Computed values

## V3Nb2ZrN6 in P3m1, no. 156
LAK results
electronic density of states near the Fermi level (within about 0.4 eV): 0.355 states/eV per atom

## orthorhombic LaScO3 in Pnma, +1.2% biaxial strain in the (001) plane
MACE-MPA-0 (machine-learned potential) results
energy difference ΔE with respect to the unstrained lattice: 2.974 meV per atom
average in-plane normal stress (+ tensile, − compressive): 2.896 GPa

## FeB-type titanium monosilicide in Pnma, no. 62
DFT-LDA results
electronic density of states near the Fermi level (within about 0.2 eV): 0.303 states/eV per atom

## SnGeSi4N8 in Pm, no. 6, +0.5% biaxial strain in the (001) plane
MACE-MPA-0 (machine-learned potential) results
volume: 12.0 Å³ per atom

## ordered Mg0.25Zn0.75O in Amm2, no. 38
GGA-PBE results
computed minimum direct band gap: 1.135 eV
experiment: Mg0.25Zn0.75O (alloy, P63mc): band gap = 3.83 eV (film, optical absorption)

## NiRu7 in P4/mmm, no. 123
DFT-LDA results
a-axis lattice constant: 4.388 Å
length of lattice vector c: 5.461 Å
D_calc: 12.10 g/cm3
mean nearest-neighbour (NN) spacing: 2.561 Å

## TaScSbP in P-6m2, no. 187, +2.4% uniaxial strain along [0001]
PET-MAD-S 1.6 (machine-learned potential) results
volume: 20.2 Å³ per atom

## MgGeN2 in P-6m2
PET-OMat-S (machine-learned potential) results
volume: 11.4 Å³ per atom